Calculated properties

## 2H-tungsten(IV) sulfide in P63/mmc, +2.4% shear strain between [11-20] and [1-100]
rVV10 results
mh* (harmonic average over directions): 0.677 m0
strain energy: 2.899 meV/atom
shear component of the stress tensor: 2.079 GPa
observed: WS2 (single layer, P63/mmc): hole mass 0.4 m_e (monolayer, film, 110 K, ARPES)

## Ti2I5Br in Amm2
HSE06+D3 results
longest Br bond length in the first coordination shell: 2.515 Å

## SbAsTe3 in C2/m
optB86b-vdW results
mean atomic volume: 30.5 A^3/atom

## TiMnTe8 in P422
r2SCAN+rVV10 results
remark: doubtful
electron spin polarization in an energy window around EF: 37.27 %

## IrAl8 in I4/mmm, at 10 GPa
DFT-PBEsol results
calculated energy gap: 0.00 eV

## K2NiF4-type distrontium titanate, +1.5% uniaxial strain along [110]
rigid-ion Morse (force field) results
strain energy: 1.753 meV/atom
uniaxial stress (+ tensile, − compressive): 2.659 GPa

## C2N2S3 in Pnma
PBE0 results
calculated energy gap: 4.35 eV

## NiAgCuAl5 in P3m1
DFT (LDA) results
electronic DOS in a window of about ±0.2 eV centered on the Fermi energy: 0.294 states/eV per atom